Simulation summary

hybrid DFT (HSE06) run on alpha-lead(II) oxide [P4/nmm, #129] finished: calculated band gap = 1.91 eV [measured: band gap = 1.9 eV (tetragonal alpha-PbO, optical measurement)]
SCAN+rVV10 run on Cu3Hg2In3Te8 [P-4, #81] finished: calculated band gap = 0.00 eV
DFT (PBEsol) run on Mg4Ag3PtSb4 [P-43m, #215] finished: calculated band gap = 0.00 eV
vdW-DF2 run on WSnS2Se2 [P-3m1, #164] finished: calculated band gap = 0.00 eV
DFT (PBEsol) run on In6Al2P5As3 [Cm, #8] finished: calculated band gap = 0.63 eV
B3LYP run on InAlS3 [R3c, #161] finished: calculated band gap = 2.88 eV
hybrid DFT (HSE06) run on ScRhCuZn [F-43m] finished: calculated band gap = 0.00 eV
hybrid DFT (HSE06) run on ZnS (zinc sulfide) [P63mc, #186] finished: calculated band gap = 3.39 eV [measured: ZnS (phase not stated): band gap = 3.54 eV (bulk)]
optB88-vdW run on Lu2Pt2Al [Immm], on the lattice of Lu2Ni2Al finished: calculated band gap = 0.00 eV
hybrid DFT (HSE06) run on CdZn3Te4 [R3m], +3% uniaxial strain along [11-20] finished: calculated band gap = 1.82 eV
r²SCAN+rVV10 run on Sb4Se2S [R-3m, #166], pressurized to 1.5 GPa finished: calculated band gap = 0.00 eV
HISS run on Y2PtAu [P4/mmm], on the lattice of Ca2PtAu finished: calculated band gap = 0.00 eV